Within PBE, Al4 Ni12 Pt1 Y6 (No. 229) is found to have a computed Eg sampled on the k-grid (possibly larger than the full-zone gap, set to 0 when less than 0.1 eV) of 0.00 eV. Within PBE0, Cu1 La1 O1 Te1 (No. 129) is found to have a computed min. direct gap of 2.907 eV. Measurements on Cu1 La1 O1 Te1 (P4/nmm) find a band gap of 2.31 eV (293 K, optical absorption edge). Within LDA, Cd1 Sc4 Te7 (No. 164) (remark: doubtful: the gap is so narrow that the bands may be inverted) is found to have a CBM effective mass of 2.35 mₑ. Within PBE, δ-Ni₃Sb (uniaxial strain ε = -2% along [001]) is found to have a maximum distance from Ni to its first-shell neighbors of 2.704 Å and an average strain perpendicular to the loading direction of 0.755 %. Within r2SCAN, ordered AlP₀.₅As₀.₅ (No. 8) is found to have a harmonic mean of the directional hole effective masses of 0.318 mₑ. Ga2 N1 P1 (No. 8) (uniaxial strain ε = +0.5% along [001]) was studied in PET-OMAD-S (machine-learned potential), where its average volume per atom equals 15.4 A^3/atom. Cd1 F4 Pb1 (No. 123) (uniaxial strain ε = +1.5% along [110]) was studied in HSE06@PBE, where its computed min. direct gap equals 5.048 eV. Within PET-OMat-S (machine-learned potential), cubic AlP (biaxially strained by -2% in the (001) plane) is found to have an E_strain of 6.920 meV atom⁻¹ and an average in-plane normal stress (+ tensile, − compressive) of -2.662 GPa. Within PET-OMAD-S+D3(BJ) (machine-learned potential), Ag1 Al1 S1 Se1 (No. 160) (biaxially strained by +1.5% in the (0001) plane) is found to have an E_strain of 2.493 meV atom⁻¹ and an average in-plane normal stress (+ tensile, − compressive) of 1.383 GPa. Within PBE, ordered Ta₀.₅Nb₀.₅P (No. 25) (uniaxial strain ε = +1.6% along [010]) (remark: doubtful) is found to have an average Fermi velocity of 3.357 10⁵ m/s. Pd1 S2 Se4 Ta2 (No. 12) (biaxially strained by +2% in the (010) plane) was studied in PBE+D3(BJ), where its maximum distance from Ta to its first-shell neighbors equals 2.765 Å and its lattice strain perpendicular to the (010) planes equals -0.490 %. NiMn (R-3m) (+3% biaxial strain in the (0001) plane) was studied in PW91, where its DOS within ~0.2 eV of EF equals 1.685 states/eV per atom and its average Fermi velocity equals 2.751 10⁵ m/s.